Computed values

Task: estimate the rigid-ion Morse (force field) result for magnesium zirconate [R3c].
Answer: atomic volume 11.7 Å^3/atom

Task: estimate the GGA-PBEsol result for orthorhombic nickel germanide(001) [Pnma] (film thickness 8.6 Å).
Answer: ⟨dNN⟩ 2.331 Å, z_max − z_min of the slab's atomic positions 7.498 Å and shortest interatomic contact 2.319 Å

Q: What does rVV10 give for a neutral Nb monovacancy in WNbSe4 [P-6m2] (24 atoms/cell)?
A: The density of states within about 0.4 eV of the Fermi energy is 0.295 states/eV per atom.

Q: What does GGA-PBEsol give for the (001) surface of monoclinic ZrO2 [P21/c] (7.8 Å film)?
A: The computed energy band gap is 3.88 eV.
As measured, bulk ZrO2 (P21/c) has a band gap of 5.5 eV.

Q: What does PET-OMat-S (machine-learned potential) give for ordered Sn0.25Si0.25Ge0.5 [P-4m2]?
A: The Voigt–Reuss–Hill shear modulus is 35.01 GPa, the polycrystalline Young's modulus (Hill) is 86.58 GPa, the mixing energy relative to SiGe and SnGe in the F-43m structure is 47.63 meV atom⁻¹, the ν (Hill average) is 0.237, the aggregate compressional wave velocity VP is 4.637 km s⁻¹ and the polycrystalline transverse sound velocity is 2.724 km s⁻¹.

Task: estimate the GGA-PBE result for zircon-type lanthanum phosphate.
Answer: atomic volume 14.2 Å^3/atom
As measured, LaPO4 (P21/c) has a volume of 12.79 Å³/atom (diffraction).

Task: estimate the SCAN result for yttrium oxychloride(101) [P4/nmm] (film thickness 6.6 Å).
Answer: ionization potential (IP) 6.75 eV

Q: What does PET-MAD-S 1.6 (machine-learned potential) give for ordered Ta0.25Nb0.75AsP [Cm]?
A: The Voigt–Reuss–Hill shear modulus is 80.70 GPa, the polycrystalline Young's modulus (Hill) is 198.9 GPa, the ω_max(Γ) of the simulation cell is 387.5 cm^-1 and the mixing energy relative to NbAsP and TaAsP in the Cm structure is -4.304 meV atom⁻¹.

Q: What does GGA-PBE give for InCuNa2P2 [P-4m2]?
A: The formation energy per atom is -0.27 eV atom⁻¹.

Task: estimate the revPBE result for an Al atom occupying a Si lattice site in stannite HgCu2SiTe4 (1-in-4 replacement) (remark: doubtful: it includes the strain energy of another functional's geometry).
Answer: substitution energy E_sub -0.98 eV

Task: estimate the RPBE result for Pd3Sb2Se2 [C2/m].
Answer: density of states within about 0.4 eV of the Fermi energy 0.358 states/eV per atom

Task: estimate the GGA-PBEsol result for D03 NiFe3.
Answer: net magnetization 2.11 μ_B/atom